Within vdW-DF3-opt1, Ni₄Ti₃Ge₄ in Immm is found to have a density of states N(E) averaged over approximately EF ± 0.4 eV of 0.606 states/eV per atom. Within EAM (force field), AlCu₆Ni in P4/mmm is found to have a G_VRH of 29.01 GPa, a modulus of elasticity (Hill average) of 78.90 GPa, an elastic tensor component C11 of 112.6 GPa, an elastic tensor component C12 of 86.28 GPa, an elastic tensor component C13 of 84.12 GPa and an elastic tensor component C33 of 111.7 GPa. Ca2TiSnPN3 in Pm (-1.2% biaxial strain in the (001) plane) was studied in DFT-HSE06, where its computed VBM–CBM gap equals 0.71 eV. In experiments on PdSi (Pnma), the volume is 14.65 Å³/atom (diffraction). palladium monosilicide in Pm-3m was studied in DFT-HSE06, where its cell volume per atom equals 13.9 Å^3/atom. Ti₂Ca₂As₂OCl₂ in I4/mmm was studied in DFT-HSE06, where its computed VBM–CBM gap equals 0.00 eV. Within TASK, ferroelectric thiourea (thiocarbamide) is found to have a mh* (harmonic average over directions) of 1.879 m_0. NiAs-type niobium(II) sulfide (at a pressure of 7.5 GPa) was studied in PBEsol+DMFT, where its largest paramagnetic-state d-shell local moment at long times equals 0.108 μB, its max. d-shell μ_inst equals 1.687 μB and its QP mass enhancement equals 1.113. Within DFT-r2SCAN, Ni₃Fe₅ in I4/mmm is found to have a ρ of 8.199 g cm⁻³, a nearest-neighbor distance averaged over all atoms of 2.450 Å, a lattice parameter along the a axis of 4.103 Å, a c-axis lattice parameter of 10.96 Å and an average distance from the Ni site to its 8 nearest neighbors of 2.465 Å. Within PET-OMAD-S (machine-learned potential), SnZnCuAgTe₄ in Aem2 is found to have a bulk modulus B of 47 GPa. Within DFT-r2SCAN, ordered Cd₀.₃₇₅Mg₀.₆₂₅S₀.₅Se₀.₅ in P3m1 is found to have a formation energy from the elements of -1.27 eV per atom. NbAlF₈ in Amm2 was studied in DFT-PBEsol, where its computed VBM–CBM gap equals 4.31 eV. Within PET-OMat-S (machine-learned potential), W2IrPtNi2 in P4mm (on the lattice of W2CoPtNi2) is found to have an elastic tensor component C44 of 175.0 GPa, a Hill-averaged Poisson ratio of 0.325, a longitudinal acoustic velocity (polycrystalline average) of 5.253 km/s, a transverse sound velocity vt of the polycrystalline aggregate of 2.678 km/s and a Debye temperature ΘD from the average sound velocity of 376.8 K. In experiments on AgGaSe2 (I-42d), the band gap is 1.79 eV. AgGaSe2 in P-4m2 was studied in DFT-HSE06, where its computed direct band gap equals 0.937 eV. Within SG4, Cu₂ThK₂S₄ in C2/m (remark: doubtful: it includes the strain energy of another functional's geometry) is found to have a formation energy from the elements of -1.19 eV per atom. Within PBEsol+DMFT, ZnMnF₄ in P1 (remark: not the ground state) is found to have a largest paramagnetic-state d-shell local moment at long times of 4.922 μB and a max. d-shell μ_inst of 4.930 μB. Within v2-sregTM, AlFe₄VSi₂ in R3m (-2.4% uniaxial strain parallel to [0001]) is found to have a density of states N(E) averaged over approximately EF ± 0.4 eV of 0.428 states/eV per atom. Within MGGAC, Sc3Al2N5 in I-4m2 is found to have a conduction-band effective mass of 0.90 m_0. RuMoGe in P-6m2 was studied in DFT-r2SCAN, where its cell volume per atom equals 14.5 Å^3/atom. In the lab, Ni0.5Pt0.5 (alloy, Fm-3m) shows a saturation moment per atom of 0.22 μB (average moment per atom). Within BEEF-vdW, PtNi in R-3m (spins alternating (11-20) planes) is found to have a magnetization M of 0.00 μB/atom. FeCrSrP₂ in I-4m2 was studied in DFT-PBEsol, where its magnetization M equals 0.47 μB/atom. ZnAgGd₂ in P4/mmm (-2% equibiaxial strain in (001)) was studied in DFT-r2SCAN, where its density of states N(E) averaged over approximately EF ± 0.2 eV equals 0.759 states/eV per atom, its avg. Fermi velocity vF equals 3.353 10⁵ m/s, its spin polarization around the Fermi energy equals 18.92 %, its largest single-site spin moment (m_max) equals 6.969 μB, its energy difference ΔE with respect to the unstrained lattice equals 5.132 meV atom⁻¹ and its average in-plane stress (σxx + σyy)/2 (tensile > 0) equals -1.432 GPa. Within PET-OMat-S (machine-learned potential), Sc5Ga3N8 in C222 is found to have a bulk modulus B of 195 GPa. Within DFT-PBEsol, InSr₄Si₃ in Pmm2 is found to have a density of states N(E) averaged over approximately EF ± 0.2 eV of 0.339 states/eV per atom. Within PET-OMat-S (machine-learned potential), Cu₄As₆N₁₂O in I-43m is found to have a cell volume per atom of 13.2 Å^3/atom. Al₄FeMnMo₆C₄ in Cm (+1.6% uniaxial strain parallel to [010]) was studied in MACE-MPA-0 (machine-learned potential), where its energy difference ΔE with respect to the unstrained lattice equals 2.154 meV atom⁻¹ and its uniaxial stress (tension positive) equals 3.422 GPa. beta-silver gallate (applied [001]–[010] shear of +5.4%) was studied in DFT-PBEsol, where its median of the energy distribution of optical transitions equals 4.022 eV, its energy difference ΔE with respect to the unstrained lattice equals 2.297 meV atom⁻¹ and its stress in shear equals 1.009 GPa. Within DFT-HSE06, MoW₄Nb in C2/m is found to have a cell volume per atom of 16.0 Å^3/atom. NiCo₃Pt in R3m (-1.5% uniaxial strain parallel to [010]) was studied in HSEsol, where its computed VBM–CBM gap equals 0.00 eV. Within DFT-r2SCAN, RhCrV₂Ta₂ in P-1 is found to have a density of states N(E) averaged over approximately EF ± 0.4 eV of 0.721 states/eV per atom and an energy relative to the Amm2 ordering of 26.58 meV atom⁻¹. Within r2SCAN+rVV10, barium lithium orthosilicate in I-42m (-1% equibiaxial strain in (100)) (remark: doubtful) is found to have a mh* (harmonic average over directions) of 1.198 m_0. O3-ScNaO₂ (applied [0001]–[1-100] shear of +2.25%) was studied in DFT-HSE06, where its threshold energy for strong absorption (10 per micrometer) equals 6.578 eV, its reflectance at 589 nm equals 8.353 %, its refractive index at 589 nm equals 1.813, its imaginary part of the refractive index at 589 nm equals 0.000, its refractive index at 193 nm equals 2.493 and its imaginary part of the refractive index at 193 nm equals 0.016. Ca₂GeS₄ in P2₁/m (+1.2% uniaxial strain parallel to [001]) was studied in DFT-r2SCAN, where its cell volume per atom equals 23.2 Å^3/atom.